1. rhombohedral Al₆BAs₇ (R3m), in the unit cell of Al₆BP₇: HSE06 computed band-gap energy 1.46 eV
2. Nb7Mn (I4/mmm): HSEsol computed band-gap energy 0.00 eV
3. rhombohedral indium gallium aluminum phosphide InGaAl₅P₇ (R3m), under biaxial strain of +1% in the (0001) plane: LDA computed band-gap energy 1.15 eV
4. cubic indium nitride InN (F4̄3m), +4.5% [110]/[001] shear strain: HSE06 computed band-gap energy 0.43 eV [experiment: unstrained InN (zincblende, F-43m): band gap = 0.61 eV (direct)]
5. FeAlO4 (P21/c), on the lattice of RuAlO4: r2SCAN computed band-gap energy 0.00 eV
6. FeSi-type RuGe: LDA (remark: doubtful: the gap is so narrow that the bands may be crossed or inverted) computed band-gap energy 0.12 eV [experiment: band gap = 0.15 eV (B20 cubic, ceramic, electrical resistivity)]
7. stannite Ag₂ZnSiSe₄, under biaxial strain of -1% in the (001) plane: PBEsol computed band-gap energy 0.34 eV
8. tetragonal Na₂Bi₂O₂SSe (P4mm): evGW0@r2SCAN computed band-gap energy 2.02 eV
9. monoclinic Y₂Si₂O₇ (P2₁/m), under biaxial strain of +1% in the (010) plane: r2SCAN computed band-gap energy 5.90 eV
10. hexagonal SiGe (P6̄m2), under biaxial strain of -0.75% in the (101̄0) plane: evGW0@r2SCAN computed band-gap energy 0.92 eV [experiment: Si0.5Ge0.5 (alloy, amorphous): optical gap = 1.43 eV (film, hydrogenated a-Si,Ge:H, about 50 at.% Ge, magnetron sputtered, Tauc plot)]
11. rhombohedral SnGeBi₄Se₈ (R3m): r2SCAN-L computed band-gap energy 0.87 eV
12. cubic Ba-Mg-La compound BaMg₂La (Fm3̄m), in the unit cell of CaMg₂La: HSE06 computed band-gap energy 0.00 eV
13. HfTiFe3Sb2 (P1): HSE06 computed band-gap energy 1.78 eV
14. tetragonal neptunium palladium silicide NpPd₂Si₂ (I4/mmm), +3.6% biaxial strain in (110), no Poisson relaxation: HSE06 (remark: not the ground state; doubtful: the cell isn't fully relaxed) computed band-gap energy 0.00 eV
15. rhombohedral Mn₃HgS₂Se₂ (R3m): r2SCAN (remark: doubtful: the gap is so narrow that the bands may be crossed or inverted) computed band-gap energy 0.08 eV
16. V2WO8 (P1), Cm order with 50% unlike pairs: EV93 computed band-gap energy 0.82 eV